Calculated properties

## Ge2Si (space group #119), applied [001]–[110] shear of +4.5%
DFT-PBEsol results
strain energy: 9.129 meV per atom
shear component of the stress tensor: 2.992 GPa

## Ca2Cd3Se4Te (space group Cm), +1.5% uniaxial strain along [100]
DFT-PBEsol results
min. optical phonon freq. at Γ (imag. as negative): 32.91 cm⁻¹

## CaAl2TiO6 (space group R3)
DFT-r2SCAN results
min. optical phonon freq. at Γ (imag. as negative): 171.7 cm⁻¹
average high-frequency dielectric constant: 4.055
directionally averaged long-wavelength refractive index: 2.014
birefringence (n_e − n_o): -0.091

## Cs2N3Br (space group #127)
PET-OMat-S (machine-learned potential) results
elastic stiffness coefficient c44: 4.40 GPa
isotropic Poisson ratio (VRH): 0.280
longitudinal wave velocity of the polycrystalline aggregate: 2.513 km/s
transverse wave speed c_T in a polycrystalline solid: 1.388 km/s
Debye temperature from elastic constants: 149.7 K

## Ag4Ti2SeSTe4 (space group #8)
DFT-HSE06 results
heat of formation: -0.51 eV atom⁻¹

## chalcopyrite silver indium selenide (space group #122)
DFT-HSE06 results
computed bandgap: 0.96 eV
observed: band gap 1.2 eV (polycrystal, 295 K, optical transmittance)

## Ni2PdS4 (space group Cmmm), at 3 GPa
DFT-PBEsol results
min. optical phonon freq. at Γ (imag. as negative): 80.43 cm⁻¹

## In2AlP2Bi (space group #164)
MS0 results
heat of formation: -0.07 eV atom⁻¹

## Si2GeSn (space group #42), ε_[001] = +0.5%, uniaxial
optB88-vdW results
strain energy: 0.158 meV per atom
σ (uniaxial, tension positive): 0.407 GPa

## LiTaF6 (space group C2/m)
DFT-PBEsol results
remark: doubtful
electron effective mass m*: 6.56 m_e

## Rb5AuO2Te (space group #123)
TASK results
computed bandgap: 2.94 eV

## Cd2Ga2O5 (space group #160), constrained to the Cd2In2O5 lattice
DFT-PBEsol results
min. optical phonon freq. at Γ (imag. as negative): -116.6 cm⁻¹

## Rh2Bi2SeS (space group #4)
HISS results
mean atomic volume: 19.9 Å³/atom

## Sc2Co3Ga (space group R-3m), -1% uniaxial strain along [1-100]
DFT (LDA) results
computed bandgap: 0.00 eV

## Ru2GeAl (space group P4/mmm)
optB86b-vdW results
heat of formation: -0.47 eV atom⁻¹

## TeAsCl (space group P63mc), +2.4% uniaxial strain along [1-100], other dimensions held
DD-RSH-CAM results
computed smallest valence-to-conduction band gap at the same k-point: 1.750 eV

## BeCdSi2P4 (space group #82)
DD-PBE0+SOC results
computed bandgap: 1.91 eV

## FrLaO2 (space group #194)
PET-MAD-S 1.6 (machine-learned potential) results
mean atomic volume: 22.1 Å³/atom

## VWIrPt (space group #47)
DFT-r2SCAN results
density of states within about 0.2 eV of the Fermi energy: 0.487 states/eV per atom
mean Fermi speed: 5.940 10⁵ m/s
intraband plasma frequency ω_p (isotropic average): 6.138 eV
directionally averaged resistivity–mean free path product: 8.945 10⁻¹⁶ Ω m²

## In2SnF4 (space group I4/mmm)
HISS results
computed bandgap: 1.58 eV

## Li2Nb2Se3S (space group #156), ε_[11-20] = +1.5%, uniaxial
PET-OMAD-S+D3(BJ) (machine-learned potential) results
remark: without LO-TO splitting
maximum zone-center phonon frequency (no LO-TO splitting): 408 cm⁻¹

## AgInTe2 (space group P-4m2)
evGW@r2SCAN results
computed smallest valence-to-conduction band gap at the same k-point: 0.522 eV
observed: AgInTe2 (I-42d): smallest direct gap 1.12 eV (300 K, absorption)

## BaSnZnSb2 (space group Cmc21)
DFT-HSE06 results
heat of formation: -0.53 eV atom⁻¹

## RbScO2 (space group P63/mmc), -1% uniaxial strain along [1-100]
DFT-PBEsol results
mean atomic volume: 14.2 Å³/atom
observed: unstrained RbScO2 (P63/mmc): volume 14.63 Å³/atom (diffraction)